- wurtzite aluminum antimonide in P63mc, No. 186: HSE06@PBE calculated direct gap Eg,dir 1.497 eV; vs expt.: AlSb (zincblende, F-43m): smallest direct gap = 2.22 eV (298 K, electroreflectance)
- ordered BiSbSe1.5Te1.5 in R3m, No. 160, -2% uniaxial strain along [1-100]: PBE+D3 (remark: doubtful: the gap is so narrow that the bands may be inverted) directionally averaged hole effective mass (harmonic mean) 0.202 m_e
- ordered ZnSe0.5Te0.5 in P3m1, No. 156: MACE-MPA-0 (machine-learned potential) formation energy -0.58 eV/atom
- Co1 Mn1 Pd1 Pt1 in Pmmm, No. 47: MACE-MPA-0 (machine-learned potential) shear modulus (VRH average) 80.63 GPa, Young's modulus (Voigt–Reuss–Hill average) 209.9 GPa, isotropic Poisson ratio (VRH) 0.302, longitudinal wave speed cL in a polycrystal 4.823 km/s, transverse acoustic velocity vT in polycrystalline form 2.571 km/s, Debye characteristic temperature from elastic data 353.6 K
- PtS2 in P-3m1: optB86b-vdW average volume per atom 18.2 Å³ per atom; vs expt.: volume = 18.26 Å³/atom (diffraction)
- Ca1 Cd2 Sb2 in P-3m1, No. 164: GGA-PBE bulk modulus B 39 GPa
- B2 ZnAg: LDA (VWN) calculated electronic band gap 0.00 eV; vs expt.: ZnAg (phase not stated): band gap = 0 eV (metallic, no gap)
- ordered PtS0.25SeTe0.75 in Pm, No. 6: r2SCAN+D3(BJ) unit-cell parameter a 6.627 Å, lattice parameter b 3.843 Å, lattice parameter c 10.32 Å, theoretical density 9.544 g/cm³, mean NN distance 2.541 Å, β (conventional cell) 90.20 °
- NiAs-type barium oxide: GGA-PBEsol (remark: doubtful) directionally averaged hole effective mass (harmonic mean) 1.101 m_e
- AlGaO3 in R3c, +2.4% biaxial strain in the (0001) plane: r²SCAN (remark: without LO-TO splitting) highest phonon wavenumber at q = 0 (without LO–TO splitting) 695 1/cm
- ordered Mg0.5Zn0.5O in P3m1, No. 156: MACE-MPA-0 (machine-learned potential) total energy with respect to the P-4m2 structure -7.27 meV atom⁻¹
- F1 P1 Pb1 Sn1 in Amm2, No. 38, at 4 GPa: r²SCAN electronic DOS in a window of about ±0.2 eV centered on the Fermi energy 0.220 states/eV per atom, ⟨vF⟩ 5.865 10⁵ m/s
- iron in Fm-3m, No. 225: r²SCAN (remark: doubtful) electronic DOS in a window of about ±0.2 eV centered on the Fermi energy 1.553 states/eV per atom, ⟨vF⟩ 3.857 10⁵ m/s
- Ge3Si5 in Cmm2, +0.8% uniaxial strain along [010]: MACE-MPA-0 (machine-learned potential) strain energy 0.492 meV atom⁻¹, uniaxial stress σ (positive in tension) 0.928 GPa
- Lu1 Ni6 Zn6 in P6/mmm, No. 191: GGA-PBE formation energy -0.28 eV/atom
- Hg1 Pb5 S1 Te5 in Cm, No. 8: PBE0@PBE calculated electronic band gap 1.75 eV
- Fe2Ga in Cmmm: PET-OMat-S (machine-learned potential) average volume per atom 12.7 Å³ per atom
- CdMgO2 in P3m1: rSCAN (remark: doubtful: it includes the strain energy of another functional's geometry) formation energy -1.96 eV/atom
- BeCl2 in P-3m1: rev-vdW-DF2 calculated electronic band gap 5.75 eV
- Cd1 Li2 Sn1 in Fm-3m, No. 225: GGA-PBEsol lowest zone-centre optic mode frequency (negative when imaginary) 81.78 1/cm
- Cu6 Ge1 Zn1 in P-6m2, No. 187, +1.6% biaxial strain in the (0001) plane: GGA-PBEsol unit-cell parameter a 5.240 Å, lattice parameter c 4.144 Å, theoretical density 8.751 g/cm³, mean NN distance 2.562 Å, shortest Ge–neighbor distance in the first coordination shell 2.576 Å, largest Ge–ligand distance in the first coordination shell 2.620 Å
- O4 Sb1 Ta1 in Cmmm, No. 65: MACE-MPA-0 (machine-learned potential) bulk modulus B 151 GPa
- As4 Ba2 Fe2 O1 Ti2 in I4/mmm, No. 139, +2.4% biaxial strain in the (001) plane: CHGNet 0.3.0 (machine-learned potential) strain energy 5.567 meV atom⁻¹, ⟨σ∥⟩ (tension positive) 1.746 GPa
- platinum in Fm-3m, No. 225: GGA-PBEsol (remark: doubtful) single-crystal elastic constant C11 350.8 GPa, single-crystal elastic constant C12 251.2 GPa; vs expt.: C11 = 347 GPa (cubic, single crystal, 298 K), C12 = 250.7 GPa (cubic, single crystal)